Simulation summary

| compound | space group | system | functional | remark | result | experiment |
|---|---|---|---|---|---|---|
| TiNiCu2Al8 | P422, #89 | - | SevenNet-0 (machine-learned potential) | doubtful: it relaxed to a cell whose proportions differ from the given one's by over 8% | lowest zone-center optical phonon frequency (negative if imaginary) -34.87 cm^-1 | - |
| ordered Zr0.5Ti0.5O2 | P2_12_12, #18 | under biaxial strain of -1.5% in the (010) plane | PBE | without LO-TO splitting | maximum zone-center phonon frequency (no LO-TO splitting) 778 cm^-1 | unstrained Zr0.5Ti0.5O2 (alloy, Pbcn): highest zone-centre phonon = 799 cm⁻¹ (Raman spectroscopy) |
| TiCo2Al | P4/mmm | - | LDA | doubtful | formation energy -0.63 eV atom⁻¹ | TiCo2Al (Fm-3m): formation enthalpy = -220 kJ/mol (powder, 298 K, high-temperature direct synthesis calorimetry) |
| willemite-II Si3N4 | I-43d | +1.2% biaxial strain in the (111) plane | PBEsol | - | me* 0.72 m_0 | Si3N4 (amorphous): electron mass = 0.5 m_e (film, approximate value) |
| KScO2 | R-3m, #166 | +3% strain along [1-100], no Poisson relaxation | LDA | - | elastic strain energy 8.686 meV/atom; uniaxial stress σ (positive in tension) 6.937 GPa | - |
| layered Cs3Sb2I9 | - | under biaxial strain of +2.4% in the (0001) plane | PBE | - | relative permittivity εr (electronic contribution, averaged over directions) 4.936; directionally averaged long-wavelength refractive index 2.222 | - |
| Ag3Ga3Se2STe3 | - | sheet | PBEsol | - | theoretical band gap 0.00 eV | - |
| ordered W0.5Mo0.5Se2 | - | two-dimensional (2D) nanosheet, under an in-plane biaxial strain of -1.6% | r²SCAN | - | CBM depth below vacuum 3.75 eV | - |
| Pb6S5Se | C2/m, #12 | under biaxial strain of +1.5% in the (001) plane | r²SCAN | - | maximum distance from Pb to its first-shell neighbors 3.087 Å; out-of-plane strain normal to (001) -1.295 % | - |
| PtCo3Si4 | Amm2 | +2.25% shear strain between [100] and [001] | PBEsol | - | avg. NN distance rNN 2.332 Å; shortest bond length from Si to its first coordination sphere 2.298 Å; maximum distance from Si to its first-shell neighbors 2.830 Å | - |
| Janus SnSSe | P3m1, #156 | - | PBE+D3(BJ) | doubtful | volume per atom 24.0 Å³/atom | - |
| PbGeTi2O6 | I4mm, #107 | under biaxial strain of -3% in the (001) plane | MS2 | doubtful | me* 1.42 m_0 | - |